Simulation summary

| crystal | symmetry | system | method | remark | result | measured |
|---|---|---|---|---|---|---|
| In5GaN6 | Pmm2 | - | DFT-r2SCAN | - | modulus of rigidity (Hill average) 61.02 GPa; E_VRH 160.6 GPa; Poisson's ratio (Hill) 0.316; calculated Vickers hardness (empirical relation) 9.214 GPa; speed of sound (longitudinal, polycrystalline) 5.781 km/s; polycrystalline transverse sound velocity 2.998 km/s | - |
| VCr3Si4 | R3 | - | PET-OMat-S (machine-learned potential) | - | modulus of rigidity (Hill average) 103.6 GPa; E_VRH 260.1 GPa; second-order elastic constant C11 314.0 GPa; second-order elastic constant C12 107.8 GPa; second-order elastic constant C13 108.4 GPa; second-order elastic constant C33 321.0 GPa | - |
| Al3PAs2 | Cm | - | PET-OMat-S (machine-learned potential) | - | modulus of rigidity (Hill average) 41.41 GPa; E_VRH 104.1 GPa; frequency of the highest optical mode at Γ in the computed cell 404.1 1/cm; total energy with respect to the Imm2-ordered phase 2.129 meV atom⁻¹; Poisson's ratio (Hill) 0.258; calculated Vickers hardness (empirical relation) 6.253 GPa | - |
| HLuO2 | Pa-3 | same cell size and shape as HInO2 | DFT-PBEsol | - | modulus of rigidity (Hill average) 78.06 GPa; E_VRH 208.3 GPa; second-order elastic constant C11 317.9 GPa; second-order elastic constant C12 154.8 GPa; second-order elastic constant C44 75.84 GPa | - |
| indium(II) sulfide (InS) | R3m | - | PBE+D3(BJ) | - | modulus of rigidity (Hill average) 16.78 GPa; E_VRH 42.38 GPa; second-order elastic constant C11 75.15 GPa; second-order elastic constant C12 24.77 GPa; second-order elastic constant C13 13.81 GPa | - |
| Sb2RuFeO6 | R3 | - | PET-OMat-S (machine-learned potential) | - | modulus of rigidity (Hill average) 15.21 GPa; E_VRH 41.33 GPa; second-order elastic constant C11 117.6 GPa; second-order elastic constant C12 71.33 GPa; second-order elastic constant C13 9.50 GPa; second-order elastic constant C33 66.81 GPa | - |
| MoWCo6 | P-6m2 | - | PET-OMat-S (machine-learned potential) | - | modulus of rigidity (Hill average) 132.0 GPa; E_VRH 335.1 GPa; second-order elastic constant C11 433.2 GPa; second-order elastic constant C12 166.0 GPa; second-order elastic constant C13 129.5 GPa; second-order elastic constant C33 460.3 GPa | - |
| B2SbAs | P-4m2 | same cell size and shape as B2SbP | DFT-PBE | - | modulus of rigidity (Hill average) 113.3 GPa; E_VRH 273.3 GPa; second-order elastic constant C11 325.1 GPa; second-order elastic constant C12 42.97 GPa; second-order elastic constant C13 96.02 GPa | - |
| MgAl2ZrO6 | P4/mmm | - | SCAN | - | modulus of rigidity (Hill average) 123.9 GPa; E_VRH 313.2 GPa; second-order elastic constant C11 440.8 GPa; second-order elastic constant C12 112.7 GPa; second-order elastic constant C13 122.3 GPa | - |
| Ge2CO6 | C2 | - | MACE-MPA-0 (machine-learned potential) | - | modulus of rigidity (Hill average) 39.51 GPa; E_VRH 100.7 GPa; Poisson's ratio (Hill) 0.274; speed of sound (longitudinal, polycrystalline) 5.644 km/s; polycrystalline transverse sound velocity 3.150 km/s; elastic-constant Debye temperature TD 459.5 K | - |
| HgZn2SeTe2 | P3m1 | - | PBEsol+D3(BJ) | doubtful | modulus of rigidity (Hill average) 16.16 GPa; E_VRH 44.34 GPa; second-order elastic constant C11 76.06 GPa; second-order elastic constant C12 47.92 GPa; second-order elastic constant C13 42.94 GPa; second-order elastic constant C33 102.6 GPa | - |
| HgZnSeTe | R3m | - | DFT (LDA) | doubtful | modulus of rigidity (Hill average) 16.71 GPa; E_VRH 45.37 GPa; second-order elastic constant C11 73.78 GPa; second-order elastic constant C12 40.99 GPa; second-order elastic constant C13 38.72 GPa; second-order elastic constant C33 96.54 GPa | - |
| GeSiO4 | Cmmm | - | DFT-PBE | - | modulus of rigidity (Hill average) 157.2 GPa; E_VRH 386.2 GPa | - |
| CdZnSb4 | F222 | - | DFT-r2SCAN | - | modulus of rigidity (Hill average) 18.96 GPa; E_VRH 48.48 GPa; Poisson's ratio (Hill) 0.278; speed of sound (longitudinal, polycrystalline) 3.168 km/s; polycrystalline transverse sound velocity 1.756 km/s | - |
| Ga2AlNAs2 | Imm2 | - | PET-OMat-S (machine-learned potential) | - | modulus of rigidity (Hill average) 49.20 GPa; E_VRH 123.4 GPa; Poisson's ratio (Hill) 0.254; calculated Vickers hardness (empirical relation) 7.429 GPa; speed of sound (longitudinal, polycrystalline) 5.524 km/s; polycrystalline transverse sound velocity 3.171 km/s | - |
| Y3InN4 | Pm-3m | - | DFT (LDA) | - | modulus of rigidity (Hill average) 121.1 GPa; E_VRH 296.4 GPa; second-order elastic constant C11 347.3 GPa; second-order elastic constant C12 94.80 GPa; second-order elastic constant C44 117.7 GPa | - |
| VRu2IrO8 | Cmm2 | - | PET-OMat-S (machine-learned potential) | - | modulus of rigidity (Hill average) 102.2 GPa; E_VRH 266.8 GPa | - |
| h-boron nitride | P6_3/mmc | - | rev-vdW-DF2 | - | modulus of rigidity (Hill average) 92.91 GPa; E_VRH 227.8 GPa; second-order elastic constant C11 882.3 GPa; second-order elastic constant C12 200.4 GPa; second-order elastic constant C13 -2.79 GPa | Young's modulus 84.83 GPa (α, ceramic, 298 K, hot-pressed, parallel to pressing direction), C11 819 GPa (hexagonal layered, Brillouin scattering), C12 169 GPa (single crystal, 300 K); BN (cubic, F-43m): shear modulus 405 GPa (polycrystal, 298 K, binderless sintered, grain size 2-12 um) |
| Ti2NbN3 | P-3m1 | - | SevenNet-l3i5 (machine-learned potential) | - | modulus of rigidity (Hill average) 116.0 GPa; E_VRH 306.2 GPa; second-order elastic constant C11 423.4 GPa; second-order elastic constant C12 196.6 GPa; second-order elastic constant C13 223.0 GPa; second-order elastic constant C33 415.0 GPa | - |
| CaPbTi2O6 | Pmm2 | - | DFT-PBE | - | modulus of rigidity (Hill average) 40.03 GPa; E_VRH 101.2 GPa; Poisson's ratio (Hill) 0.264; speed of sound (longitudinal, polycrystalline) 4.819 km/s; polycrystalline transverse sound velocity 2.730 km/s | - |
| Ga2ScAlO6 | R3 | - | DFT-PBE | - | modulus of rigidity (Hill average) 88.41 GPa; E_VRH 229.9 GPa; second-order elastic constant C11 348.8 GPa; second-order elastic constant C12 160.2 GPa; second-order elastic constant C13 106.9 GPa | - |
| Hf2SnGeO8 | Cmm2 | - | MACE-MPA-0 (machine-learned potential) | - | modulus of rigidity (Hill average) 97.13 GPa; E_VRH 249.1 GPa; Poisson's ratio (Hill) 0.282; speed of sound (longitudinal, polycrystalline) 6.379 km/s; polycrystalline transverse sound velocity 3.513 km/s; elastic-constant Debye temperature TD 510.7 K | - |
| YSc2InN4 | P2/m | - | PET-MAD-S 1.6 (machine-learned potential) | - | modulus of rigidity (Hill average) 120.7 GPa; E_VRH 294.7 GPa; Poisson's ratio (Hill) 0.221; speed of sound (longitudinal, polycrystalline) 7.622 km/s; polycrystalline transverse sound velocity 4.560 km/s; elastic-constant Debye temperature TD 647.2 K | - |
| Ti2AgCu3 | P3m1 | - | SevenNet-0 (machine-learned potential) | - | modulus of rigidity (Hill average) 10.44 GPa; E_VRH 30.31 GPa; second-order elastic constant C11 129.8 GPa; second-order elastic constant C12 127.7 GPa; second-order elastic constant C13 80.13 GPa; second-order elastic constant C33 131.2 GPa | - |
| WNb3 | R-3m | - | PET-OMAD-S (machine-learned potential) | - | modulus of rigidity (Hill average) 36.98 GPa; E_VRH 103.7 GPa; second-order elastic constant C11 223.9 GPa; second-order elastic constant C12 153.9 GPa; second-order elastic constant C13 154.9 GPa; second-order elastic constant C33 223.2 GPa | - |
| HgO | R3m | - | revPBE | - | modulus of rigidity (Hill average) 3.94 GPa; E_VRH 11.65 GPa; energy relative to zinc blende 0.00 meV atom⁻¹; polycrystalline transverse sound velocity 0.641 km/s; elastic-constant Debye temperature TD 82.13 K | - |
| CsSr2AsCl2 | P-6m2 | - | DFT-PBEsol | - | modulus of rigidity (Hill average) 13.10 GPa; E_VRH 33.67 GPa; second-order elastic constant C11 45.25 GPa; second-order elastic constant C12 21.67 GPa; second-order elastic constant C13 12.29 GPa | - |
| CuPt-ordered GaAlAs2 | - | - | r²SCAN+D4 | - | modulus of rigidity (Hill average) 46.55 GPa; E_VRH 116.0 GPa; Poisson's ratio (Hill) 0.247; calculated Vickers hardness (empirical relation) 7.028 GPa; speed of sound (longitudinal, polycrystalline) 5.525 km/s | - |
| MnCo3PbSi3 | R3 | - | MACE-MPA-0 (machine-learned potential) | - | modulus of rigidity (Hill average) 54.59 GPa; E_VRH 141.2 GPa; second-order elastic constant C11 207.3 GPa; second-order elastic constant C12 84.54 GPa; second-order elastic constant C13 68.60 GPa; second-order elastic constant C33 172.3 GPa | - |
| zinc-blende GaN | F-43m | - | DFT-PBE | - | modulus of rigidity (Hill average) 102.0 GPa; E_VRH 255.6 GPa; second-order elastic constant C11 253.4 GPa; second-order elastic constant C12 131.5 GPa; second-order elastic constant C44 144.1 GPa | C11 285 GPa (4.7 K, picosecond acoustics); GaN (F-43m): Young's modulus 293 GPa (film, Berkovich nanoindentation), C12 149 GPa (film, 515 nm, 295 K, surface Brillouin scattering), C44 157.7 GPa (film, 515 nm, 295 K, surface Brillouin scattering); GaN (P63mc): shear modulus 118 GPa |
| Fe4InAlB4 | Cmmm | - | PET-OMat-S (machine-learned potential) | not the ground state | modulus of rigidity (Hill average) 80.01 GPa; E_VRH 209.3 GPa; Poisson's ratio (Hill) 0.308; speed of sound (longitudinal, polycrystalline) 6.456 km/s; polycrystalline transverse sound velocity 3.399 km/s; elastic-constant Debye temperature TD 528.9 K | - |
| CsScF4 | I-4m2 | - | SevenNet-l3i5 (machine-learned potential) | - | modulus of rigidity (Hill average) 5.96 GPa; E_VRH 15.50 GPa; second-order elastic constant C11 26.18 GPa; second-order elastic constant C12 9.79 GPa; second-order elastic constant C13 6.70 GPa; second-order elastic constant C33 19.98 GPa | - |